First-principles data

According to PBE, wurtzite InN (#186) has an average volume per atom of 16.1 A^3/atom. In the lab, it shows a volume of 15.39 Å³/atom (diffraction).

According to RPBE, B27 TiSi has a cell length a of 6.586 Å, a b of 3.670 Å and a lattice parameter c of 5.041 Å. Measurements on TiSi (Pnma) find a = 6.55, b = 3.64, c = 4.99 Å (published cell of synthetic TiSi, on the paper's own axes).

At the RPBE level, CrP4 (chromium phosphide) (#15) shows an average volume per atom of 15.4 A^3/atom.

At the HSEsol level, GaV4S8 (gallium vanadium sulfide) (#216) shows a calculated bandgap energy of 0.83 eV. Measurements on it find a band gap of 0.26 eV (cubic lacunar spinel, single crystal, 300 K, infrared reflectivity).

According to r2SCANh, chalcopyrite CdSiAs2 has an enthalpy of formation of -0.22 eV atom⁻¹. In the lab, CdSiAs2 (I-42d) shows a formation enthalpy of -74.5 kJ/mol.

According to r2SCANh, Ca5(BO3)3F (Cm) (on the r2SCAN structure) has a calculated smallest direct band-gap energy E_g,dir of 5.77 eV.

At the B3LYP level, green phase BaSm2CuO5 (remark: 4f levels left out) shows a calculated smallest direct band-gap energy E_g,dir of 3.68 eV.

According to vdW-DF-cx, pyrite-type NiSe2 (#205) has an enthalpy of formation of -0.29 eV atom⁻¹. Experimentally, it has a formation enthalpy of -108.78 kJ/mol.

At the r2SCAN level, AgVO2(IO3)2 (#56) shows an enthalpy of formation of -0.92 eV atom⁻¹.

At the RPBE level, La4FeSb2Se10 (#57) shows an average volume per atom of 26.6 A^3/atom. As measured, it has a volume of 25.19 Å³/atom (293 K, diffraction).

According to r2SCAN0, rock-salt SrSe (#225) (remark: without LO-TO splitting) has an ω_max(Γ) of 139 cm⁻¹. In the lab, it shows a zone-centre TO phonon of 141 cm⁻¹.

At the r2SCAN0 level, α-SrTa2O6 shows a cell length a of 10.988 Å, a b of 7.601 Å and a lattice parameter c of 5.605 Å. Experimentally, SrTa2O6 (Pnma) has a = 11.013, b = 7.632, c = 5.621 Å (diffraction, on the paper's own axes).

According to HSE06 with spin-orbit coupling, rutile MgF2 (r2SCAN-optimized structure) has a calculated smallest direct band-gap energy E_g,dir of 9.47 eV. As measured, it has a band gap of 12.0 eV.

At the vdW-DF3-opt2 level, rutile FeF2 (P42/mnm) shows an enthalpy of formation of -2.00 eV atom⁻¹. When it is measured, the formation enthalpy is -712 kJ/mol (298 K, thermochemical tables).

At the B3LYP level, Ba2GdInSe5 (barium gadolinium indium selenide) (#36) shows a m_spin(Gd) of 6.99 μ_B.

At the AM05 level, EuAuSb (europium gold antimonide) (#194) shows a cell length a of 4.665 Å and a lattice parameter c of 8.075 Å. In experiments on it, a = 4.669, c = 8.486 Å (Ni2In type, powder, X-ray diffraction).

At the vdW-DF-cx level, MgFe2O4 (Imma) shows a m_spin(Fe) of 3.38 μ_B. In the lab, MgFe2O4 (spinel, Fd-3m) shows an ordered moment of 3.89 μB (for Fe, Fe3+ on tetrahedral A site, 14 mol% Mg on A sites, neutron diffraction).

According to r2SCAN, huebnerite MnWO4 (remark: the highest polar mode's) has an ω_TO(Γ) of 831 cm⁻¹.

According to QSGW with the vertex, SbSBr (Pnma) (on the r2SCAN+rVV10 structure) has a calculated bandgap energy of 2.77 eV. Experiment gives it a band gap of 2.22 eV (SbSI type).

According to DD-r2SCANH with spin-orbit coupling, tetragonal BiOBr (#129) (structure from r2SCAN with the rVV10 vdW correction) has a calculated smallest direct band-gap energy E_g,dir of 3.32 eV. As measured, BiOBr (P4/nmm) has a smallest direct gap of 3.0 eV (293 K, optical absorption).

According to LAK, B20 CrSi (remark: in its own antiferromagnetic order) has a magnetization M of 0.00 Bohr magnetons per atom.

According to vdW-DF3-opt2, LiN3 (lithium nitride) (#12) has a C33 of 148 GPa, a C44 of 3.8 GPa and a C66 of 22.7 GPa.

At the revPBE+D3 level, tetragonal Na3PS4 (#114) shows a cell length a of 6.779 Å and a lattice parameter c of 6.880 Å. Measurements on Na3PS4 (P-421c) find a = 6.959, c = 7.083 Å (300 K, diffraction).

According to HSEsol, orthorhombic YFeO3 (Pnma) has an electronic contribution to the dielectric constant of 5.03.